First-principles data

## α-CaO3Si (#15)
an estimate of Ce³⁺'s light (r²SCAN+U ΔSCF and a learned potential's force constants) results
estimated Stokes shift of Ce³⁺: 0.29 eV
estimated width of each of Ce³⁺'s two emission bands at 300 K: 214 meV

## O7SbSm3 (#63)
r²SCAN results
volume: 14.1 Å³ per atom